DFT results

Formula & Space group & Case & Theory & Remark & Result & lab value \\
\hline
matlockite-type BaFCl & - & - & AM05 & - & bulk modulus B 47 GPa & bulk modulus = 62 GPa \\
titanium yttrium aluminum oxide (TiYAl$_{2}$O$_{6}$) & R32, No. 155 & - & MACE-MPA-0 (machine-learned potential) & - & heat of formation -3.13 eV atom⁻¹ & - \\
rock-salt HfN & - & ε$_{biax}$ = +2.4% in the (001) plane & optB88-vdW & - & density of states N(E) averaged over approximately E$_{F}$ ± 0.2 eV 0.310 states/eV per atom; average v$_{F}$ 10.62 10⁵ m/s; strain-induced change in total energy 25.33 meV per atom; mean in-plane stress (negative in compression) 13.77 GPa & - \\
V$_{2}$Se$_{3}$S & - & 2D sheet & PW91 & doubtful: it includes the strain energy of another functional's geometry & heat of formation -0.75 eV atom⁻¹ & - \\
manganese zirconium tin oxide (Mn$_{2}$ZrSnO$_{6}$) & R3, No. 146 & - & hybrid DFT (HSE06) & - & calculated direct band gap 3.433 eV; largest single-site spin moment (m$_{max}$) 4.555 Bohr magnetons & - \\
2-MnP$_{4}$ & - & - & DFT (PBE) & doubtful: it includes the strain energy of another functional's geometry & heat of formation -0.39 eV atom⁻¹ & - \\
platinum telluride (PtTe) & R$\bar{3}$m, No. 166 & ε$_{biax}$ = +1% in the (0001) plane & rev-vdW-DF2 & - & strain component in the direction normal to (0001) -1.328 % & - \\
indium selenide (InSe) & - & 2D sheet, biaxial strain ε$_{∥}$ = +2% & DFT (PBE) & - & calculated energy gap 1.06 eV & - \\
K$_{4}$SbTaO$_{6}$ & P3, No. 143 & under uniaxial strain of -3% in the [0001] direction & HSE06@PBE & - & calculated energy gap 4.36 eV & - \\
AgAl3 & R-3m & on the lattice of NiAl3 & DFT (PBEsol) & doubtful & density of states N(E) averaged over approximately E$_{F}$ ± 0.2 eV 0.399 states/eV per atom & - \\
Al$_{3}$B$_{3}$N$_{4}$As$_{2}$ & Cm, No. 8 & - & PET-OMAD-S (machine-learned potential) & - & frequency of the lowest Γ-point optical mode (negative values denote imaginary frequencies) -74.89 1/cm & - \\
HfWO5 & Pmn21 & - & HSE06@PBE & - & calculated energy gap 2.46 eV & - \\
CoAlNi2 & R3m & - & DFT (PBEsol) & - & density of states N(E) averaged over approximately E$_{F}$ ± 0.2 eV 1.231 states/eV per atom; average v$_{F}$ 2.142 10⁵ m/s; spin polarisation near the Fermi level -49.57 %; largest single-site spin moment (m$_{max}$) 1.342 Bohr magnetons & - \\
Ti-W compound TiW$_{6}$ & Fmmm, No. 69 & ε$_{biax}$ = +1.2% in the (001) plane & DFT (PBEsol) & - & density of states N(E) averaged over approximately E$_{F}$ ± 0.2 eV 0.598 states/eV per atom; strain-induced change in total energy 6.704 meV per atom; mean in-plane stress (negative in compression) 5.663 GPa & - \\
YCu4Al8 & I4/mmm & +3% uniaxial strain along [110] & PET-OMAD-S (machine-learned potential) & - & strain-induced change in total energy 5.377 meV per atom; σ (uniaxial, tension positive) 3.690 GPa & - \\
TaNbMo2Al12 & Pmmm & - & MACE-MPA-0 (machine-learned potential) & without LO-TO splitting & maximum zone-center phonon frequency (no LO-TO splitting) 371 1/cm & - \\
half-Heusler NiMnSb & F-43m & at 10 GPa & DFT (PBE) & - & magnetic moment 1.33 μ_B/atom & NiMnSb (C1b, F-43m) at ambient pressure: saturation moment per atom = 1.28 μB \\
Pd-Ni-Sn compound PdNiSn$_{2}$ & Pmn2$_{1}$, No. 31 & with the lattice vectors of PdNiGe$_{2}$ & DFT (LDA) & - & calculated energy gap 0.00 eV & - \\
Mg$_{2}$TiGeO$_{6}$ & R3, No. 146 & at 20 GPa & DFT (PBE) & - & effective mass of electrons 1.61 m_e & - \\
HfSiO4 & Cmmm & - & DFT (LDA) & - & shear modulus (VRH average) 143.1 GPa; Young's modulus E in the Hill approximation 365.6 GPa; Voigt-Reuss-Hill Poisson ratio ν$_{VRH}$ 0.278; aggregate compressional wave velocity V$_{P}$ 7.845 km/s; transverse sound velocity v$_{t}$ of the polycrystalline aggregate 4.351 km/s & HfSiO4 (I41/amd): Young's modulus = 297 GPa (powder, nanoindentation) \\
InBa2NbO6 & P4/mmm & - & DFT (PBEsol) & without LO-TO splitting & maximum zone-center phonon frequency (no LO-TO splitting) 724 1/cm & - \\
rock-salt NbC & - & - & DFT (PBE) & - & density of states N(E) averaged over approximately E$_{F}$ ± 0.2 eV 0.360 states/eV per atom; average v$_{F}$ 8.181 10⁵ m/s; Drude ħω_p (rms average over x, y and z) 7.602 eV; orientation-averaged ρλ product 7.043 10⁻¹⁶ Ω m² & - \\
Au-Cd compound AuCd & P6$_{3}$/mmc, No. 194 & with the lattice vectors of AuSn & PBE+D3(BJ) & - & density of states N(E) averaged over approximately E$_{F}$ ± 0.2 eV 0.273 states/eV per atom; average v$_{F}$ 10.92 10⁵ m/s & - \\
Cu4Ti3Al & Im-3m & - & MACE-MPA-0 (machine-learned potential) & without LO-TO splitting & maximum zone-center phonon frequency (no LO-TO splitting) 261 1/cm & - \\
CuAu-ordered GaAlN2 & P-4m2 & +2% biaxial strain in the (001) plane & vdW-DF & - & V/N 11.8 Å³ per atom & - \\
Co$_{2}$Ir$_{2}$GeSi$_{3}$ & Pm, No. 6 & with the lattice vectors of Co$_{2}$Ni$_{2}$GeSi$_{3}$ & DFT (PBEsol) & - & calculated energy gap 0.00 eV & - \\
bismuth samarium copper oxide (BiSmCuO4) & I4mm & - & DFT (r2SCAN) & - & calculated energy gap 0.00 eV & - \\
CdZnSeTe & Pmm2, No. 25 & - & rev-vdW-DF2 & - & V/N 29.6 Å³ per atom & - \\
Ru-Co-Ni compound RuCo$_{5}$Ni & Cm, No. 8 & under uniaxial strain of -2.4% in the [010] direction & DFT (PBE) & - & longest Ni bond length in the first coordination shell 2.538 Å; average lateral strain 0.785 % & - \\
hafnium cobalt phosphide (Hf$_{4}$CoP) & P4/mcc, No. 124 & - & DFT (PBE) & - & magnetic moment 0.00 μ_B/atom & - \\
calcium manganese oxide (Ca$_{3}$Mn$_{2}$O$_{8}$) & R$\bar{3}$m, No. 166 & - & PET-OMat-S (machine-learned potential) & - & elastic stiffness c11 110.2 GPa; elastic stiffness c12 65.88 GPa; elastic stiffness c13 74.63 GPa; elastic stiffness c33 206.1 GPa; elastic stiffness c44 -17.72 GPa & - \\
zirconium tin titanium oxide (Zr$_{2}$SnTiO$_{8}$) & I$\bar{4}$2m, No. 121 & - & hybrid DFT (HSE06) & - & calculated direct band gap 3.647 eV & - \\